DFT results

crystal; space group; case; measured; functional; remark; result
MoSeTe; Pm; -; -; PET-MAD-S 1.6 (machine-learned potential); doubtful: it includes the strain energy of another functional's geometry; formation energy -0.43 eV/atom
europium iron cobalt boride EuFe6Co6B6; R-3m; -; -; PBE+U; -; largest spin moment on one atom 6.670 μB
ordered InAs0.5Sb0.5; P3m1; -; InAs0.5Sb0.5 (alloy, zinc blende, F-43m): band gap = 0.11 eV (film, 5 K, magneto-infrared transmission); HSE06; -; calculated band gap 0.00 eV
intermetallic MnCuAl4; I422; -; -; SevenNet-0 (machine-learned potential); -; lowest optical phonon at the zone centre (negative if imaginary) 82.00 cm⁻¹
intermetallic Fe6Co; C2/m; -; -; MEAM (force field); -; volume 11.7 Å³/atom
intermetallic WCu; P4/mmm; -; -; LAK; -; "density of states within about 0.2 eV of the Fermi level 0.801 states/eV per atom; mean Fermi velocity 4.620 10⁵ m/s"
YTiZr2; P3m1; -; -; PBE; -; "density 5.588 g/cm³; mean distance to the nearest neighbour 3.080 Å; lattice constant a 3.256 Å; lattice constant c 31.00 Å; mean distance from the Ti site to its 12 nearest neighbours 3.130 Å"
intermetallic IrAu; Pm-3m; -; -; LDA; doubtful; mean Fermi velocity 3.837 10⁵ m/s
mercury manganese sulfide HgMnS2; P3m1; -; -; MACE-MPA-0 (machine-learned potential); without LO-TO splitting; highest zone-center phonon frequency 266 cm-1
CdHgPBr; Pmm2; +1.5% uniaxial strain along [010], other dimensions held; -; MACE-MPA-0 (machine-learned potential); without LO-TO splitting; highest zone-center phonon frequency 350 cm-1
lithium fluoride; -; -; band gap = 14.2 eV (single crystal, direct); PBE0@PBE; -; calculated smallest direct gap 12.48 eV
ordered Sn0.2Ge0.4Si0.4; R3m; at 2 GPa; -; PBE; -; change in volume -3.022 %
BaAl2HfO6; P4/mmm; -; -; PBE; -; hole mass (harmonic mean over directions) 2.083 m_e
Si3GeSn2; Cm; -; -; r²SCAN; -; volume 24.8 Å³/atom
ordered NaCl0.8Br0.2; R-3m; +2.4% biaxial strain in the (11-20) plane; -; PBEsol; -; "energy relative to the unstrained cell 3.654 meV/atom; mean in-plane stress, positive in tension 1.040 GPa"
strontium nitride chloride; R-3m; -4.5% biaxial strain in the (0001) plane; unstrained Sr2NCl (R-3m): volume = 22.81 Å³/atom (diffraction); PBEsol; -; volume 21.1 Å³/atom